With PBE, we obtain for RuNi in P3m1 a mean density of states in a window of roughly ±0.2 eV centred on E$_F$ of 1.364 states/eV per atom, an isotropically averaged Drude plasma energy of 5.448 eV, a basal-plane Drude plasma energy ħω_p of 5.883 eV, an unscreened plasma frequency along c of 4.454 eV, a mean ρ$_0$ × λ over crystal directions of 6.111 10⁻¹⁶ Ω m² and a basal-plane ρλ of 5.387 10⁻¹⁶ Ω m².
Calculations on BaZn$_2$PAs in P4mm with rev-vdW-DF2 yield a mean density of states in a window of roughly ±0.2 eV centred on E$_F$ of 0.063 states/eV per atom.
With rSCAN, we obtain for Hf2TiIrSi4 in Pm (-2.25% uniaxial strain along [010]) a mean density of states in a window of roughly ±0.2 eV centred on E$_F$ of 0.381 states/eV per atom.
With WC, we obtain for ScNbSi$_4$ in I4/mmm a mean density of states in a window of roughly ±0.2 eV centred on E$_F$ of 0.545 states/eV per atom.
With PBE, we obtain for HfMoN$_2$ in Pnnm (-0.5% strain applied along the [010] axis) a mean density of states in a window of roughly ±0.2 eV centred on E$_F$ of 0.435 states/eV per atom.
With r²SCAN, we obtain for MoPtSe$_4$ in P$\bar{6}$m2 a mean density of states in a window of roughly ±0.2 eV centred on E$_F$ of 0.550 states/eV per atom.
With PW91, we obtain for B2 CoHf in Pm-3m a mean density of states in a window of roughly ±0.2 eV centred on E$_F$ of 1.021 states/eV per atom and a Fermi velocity averaged over the Fermi surface of 3.519 10⁵ m/s.
Experiment gives TiCo2Al (Fm-3m) an ordered moment of 0.35 μB (for Co). Calculations on TiCo$_2$Al in P4/mmm with LAK (remark: doubtful) yield a mean density of states in a window of roughly ±0.2 eV centred on E$_F$ of 0.326 states/eV per atom, a Fermi velocity averaged over the Fermi surface of 4.939 10⁵ m/s, an electron spin polarization in an energy window around E$_F$ of 63.54 % and a maximum site-projected spin moment of 1.061 μ_B.
With PBE, we obtain for AuSbSe$_2$ in R3m a mean density of states in a window of roughly ±0.2 eV centred on E$_F$ of 0.562 states/eV per atom and a Fermi velocity averaged over the Fermi surface of 7.012 10⁵ m/s.
In the lab, CoPt (P4/mmm) shows an ordered moment of 1.7 μB (for Co, on a powder). Calculations on fct CoPt with PBEsol yield a mean density of states in a window of roughly ±0.2 eV centred on E$_F$ of 1.099 states/eV per atom, a Fermi velocity averaged over the Fermi surface of 3.940 10⁵ m/s, an electron spin polarization in an energy window around E$_F$ of -62.21 %, a maximum site-projected spin moment of 1.855 μ_B, an isotropically averaged Drude plasma energy of 7.026 eV and a basal-plane Drude plasma energy ħω_p of 7.223 eV.
With PBEsol, we obtain for LiLaCdAs$_2$ in Pmmm (fixed LiLaCdP$_2$ cell) a mean density of states in a window of roughly ±0.2 eV centred on E$_F$ of 0.255 states/eV per atom.
Calculations on Ta$_3$NbC$_4$ in R$\bar{3}$m (+3% (0001) biaxial strain) with LDA yield a mean density of states in a window of roughly ±0.2 eV centred on E$_F$ of 0.348 states/eV per atom and a ⟨σ$_∥$⟩ (tension positive) of 17.39 GPa.
Calculations on TiCo$_2$Mn in Fm$\bar{3}$m with PBEsol (remark: doubtful) yield a mean density of states in a window of roughly ±0.2 eV centred on E$_F$ of 0.474 states/eV per atom and an electron spin polarization in an energy window around E$_F$ of 43.17 %.
With LDA, we obtain for Co2P in Fm-3m (+1.5% biaxial strain in the (001) plane) a mean density of states in a window of roughly ±0.2 eV centred on E$_F$ of 0.537 states/eV per atom, a Fermi velocity averaged over the Fermi surface of 4.754 10⁵ m/s, an energy difference ΔE with respect to the unstrained lattice of 8.149 meV/atom and a ⟨σ$_∥$⟩ (tension positive) of 7.744 GPa.
Calculations on In$_2$NS in R$\bar{3}$m with PBE+rVV10L yield a mean density of states in a window of roughly ±0.2 eV centred on E$_F$ of 0.247 states/eV per atom and a Fermi velocity averaged over the Fermi surface of 9.190 10⁵ m/s.
Calculations on CsHg$_4$As$_3$ in P4/mmm with LAK yield a mean density of states in a window of roughly ±0.2 eV centred on E$_F$ of 0.300 states/eV per atom.
With LDA, we obtain for AgIn in R$\bar{3}$m (+3% (0001) biaxial strain) a mean density of states in a window of roughly ±0.2 eV centred on E$_F$ of 0.380 states/eV per atom and a ⟨σ$_∥$⟩ (tension positive) of 2.564 GPa.
With LAK, we obtain for GaSb in I$\bar{4}$m2 (at a pressure of 0.5 GPa) a mean density of states in a window of roughly ±0.2 eV centred on E$_F$ of 0.343 states/eV per atom and a Fermi velocity averaged over the Fermi surface of 13.17 10⁵ m/s.
Calculations on MoMnB2 in I4_1md, no. 109 with PBE yield a mean density of states in a window of roughly ±0.2 eV centred on E$_F$ of 0.469 states/eV per atom, an electron spin polarization in an energy window around E$_F$ of -0.92 % and a maximum site-projected spin moment of 1.899 μ_B.
Calculations on L1₁-ordered PtCu (-1% (0001) biaxial strain) with PBEsol yield a mean density of states in a window of roughly ±0.2 eV centred on E$_F$ of 0.423 states/eV per atom and a Fermi velocity averaged over the Fermi surface of 7.489 10⁵ m/s.
With PBEsol, we obtain for osbornite (TiN) a mean density of states in a window of roughly ±0.2 eV centred on E$_F$ of 0.419 states/eV per atom and a Fermi velocity averaged over the Fermi surface of 7.117 10⁵ m/s.
Calculations on Ru$_3$CoAl$_6$ in P3m1 (+0.5% strain applied along the [1$\bar{1}$00] axis) with PBEsol yield a mean density of states in a window of roughly ±0.2 eV centred on E$_F$ of 0.506 states/eV per atom, an energy difference ΔE with respect to the unstrained lattice of 0.195 meV/atom and an axial stress under uniaxial loading (tensile positive) of 0.861 GPa.
Calculations on NbSiC$_2$ in P3m1 ([1$\bar{1}$00] axis strained by +1.5%, remaining dimensions unchanged) with PBE yield a mean density of states in a window of roughly ±0.2 eV centred on E$_F$ of 0.228 states/eV per atom.
Calculations on ScAuGe in P6$_3$mc with PBEsol (remark: doubtful) yield a mean density of states in a window of roughly ±0.2 eV centred on E$_F$ of 0.171 states/eV per atom.